Simulation summary

DFT-LDA run on Sn2Si in P3m1 finished: average volume per atom = 29 A^3/atom
PBE+U run on Rb2NaFeF6 in Fm-3m finished: cell length a = 8.614 angstrom; vs measured: a = 8.462 Å (elpasolite)
DFT (PBE) run on VReIr6 in P-6m2 finished: enthalpy of formation = -0.3 eV/atom
PW91 run on ordered Cs0.5Rb0.5 in P4/mmm, +1% biaxial strain in the (100) plane finished: electronic DOS in a window of about ±0.2 eV centered on the Fermi energy = 0.987 states/eV per atom, mean carrier speed at the Fermi energy = 4.565 10⁵ m/s, strain energy Es = 0.246 meV atom⁻¹, mean in-plane normal stress in the tension-positive convention = 0.052 GPa
optB86b-vdW run on TiMo4Cr3N8 in P3m1, at 8 GPa finished: electronic DOS in a window of about ±0.4 eV centered on the Fermi energy = 0.550 states/eV per atom
PBE+D3(BJ) run on Mo3ReS8 in Pmm2 finished: average volume per atom = 17 A^3/atom
DFT (PBEsol) run on W3ZrS4Se4 in P-6m2 finished: electronic DOS in a window of about ±0.4 eV centered on the Fermi energy = 0.236 states/eV per atom
DFT (PBE) run on Pb3ZrTi2O9 in P4/mmm finished: calculated minimum direct band gap = 1.631 eV
r2SCAN meta-GGA run on NiInSn2 in P-6m2 finished: mass density = 7.611 g cm⁻³, average nearest-neighbor distance = 2.676 angstrom, cell length a = 4.237 angstrom, length of lattice vector c = 11.53 angstrom, ⟨dNN⟩ (Ni site, 8-fold coordination) = 2.655 angstrom
PET-OMat-S+D3(BJ) (machine-learned potential) run on ordered AlSe0.75S0.25 in Cm finished: average volume per atom = 24 A^3/atom
DFT (PBE) run on ordered In0.1Ga0.1Al0.8As in Cm, -2% biaxial strain in the (100) plane finished: longest As–neighbour distance in the first coordination sphere = 2.632 angstrom, (100) out-of-plane strain = 1.269 %
DFT (PBEsol) run on ordered Ba0.5Sr0.5TiO3 in Pmm2, +2.4% uniaxial strain along [001] (remark: doubtful) finished: mh* (harmonic average over directions) = 1.213 m0
PET-OMat-S (machine-learned potential) run on TiOsP in P-62m, -2% biaxial strain in the (10-10) plane finished: strain energy Es = 14.97 meV atom⁻¹, mean in-plane normal stress in the tension-positive convention = -8.827 GPa
DFT (PBEsol) run on ferruccite (sodium fluoroborate) in Cmcm, +1% biaxial strain in the (100) plane finished: strain energy Es = 0.209 meV atom⁻¹, mean in-plane normal stress in the tension-positive convention = 0.550 GPa
MACE-MPA-0 (machine-learned potential) run on ordered NiGe0.5Si0.5 in Pmc2_1, +1.5% uniaxial strain along [100] finished: average volume per atom = 13 A^3/atom
DFT (PBEsol) run on rutile HfO2 in P42/mnm finished: average volume per atom = 13 A^3/atom; vs measured: HfO2 (P21/c): volume = 11.53 Å³/atom (diffraction)